NdPO4 in P21/c; vdW-DF-cx; bulk modulus B_0 125 GPa [experiment: bulk modulus 127 GPa (polycrystal)]
cubic CdSe in F-43m, no. 216; r²SCAN; bulk modulus B_0 51 GPa [experiment: CdSe (P63mc): bulk modulus 53.2 GPa (ultrasonics)]
orthorhombic CeRhAs in Pnma, no. 62; DFT-LDA; bulk modulus B_0 110 GPa [experiment: bulk modulus 70 GPa (250 K, synchrotron powder XRD in a diamond anvil cell to 2.5 GPa)]
AlB2-type MgB2 in P6/mmm; PBE, Reuss's bound, as under hydrostatic pressure; bulk modulus B_0 144 GPa [experiment: bulk modulus 151 GPa]
rock-salt ZrC; PBEsol, Reuss's bound at 300 K, on the crystal relaxed again in that; bulk modulus B_0 230 GPa [experiment: bulk modulus 214.2 GPa (NaCl type (B1), 298 K, porous sample, density 6.118 g/cm3)]
monoclinic ZnWO4 in P2/c, no. 13; BEEF-vdW; bulk modulus B_0 116 GPa [experiment: bulk modulus 145 GPa (wolframite, powder, high-pressure x-ray diffraction)]
face-centered cubic Au; r2SCAN0; bulk modulus B_0 153 GPa [experiment: bulk modulus 171 GPa]
rock-salt AgBr in Fm-3m, no. 225; AM05; bulk modulus B_0 46 GPa [experiment: bulk modulus 37.77 GPa (isothermal)]
CsCl-type TlBr in Pm-3m, no. 221; DFT-LDA; bulk modulus B_0 34 GPa [experiment: bulk modulus 22.3 GPa (single crystal, 298 K, from single-crystal elastic constants)]
hcp Sc in P63/mmc; PBE0; bulk modulus B_0 61 GPa [experiment: bulk modulus 54.6 GPa (298 K)]
TbB4 in P4/mbm; SCAN; bulk modulus B_0 189 GPa [experiment: bulk modulus 176.1 GPa (powder, 295 K, diamond-cell XRD to 10 GPa)]
cubic AuIn2 in Fm-3m, no. 225; PBE+D3; bulk modulus B_0 62 GPa
body-centered cubic Mo; DFT-LDA; bulk modulus B_0 295 GPa [experiment: bulk modulus 261.2 GPa (bcc, polycrystal, 298 K)]
hexagonal CrH in P63/mmc; HSEsol; bulk modulus B_0 100 GPa [experiment: bulk modulus 248 GPa (298 K, DAC XRD compression)]
galenobismutite (PbBi2S4); AM05, Reuss's bound, as under hydrostatic pressure (remark: it relaxed far from the starting structure); bulk modulus B_0 27 GPa [experiment: bulk modulus 51 GPa (galenobismutite, single crystal, third-order Birch-Murnaghan fit to 20.9 GPa, X-ray diffraction under pressure)]
orthorhombic Ni2Si; optB88-vdW; bulk modulus B_0 182 GPa [experiment: bulk modulus 147 GPa (orthorhombic Pbnm, x-ray diffraction)]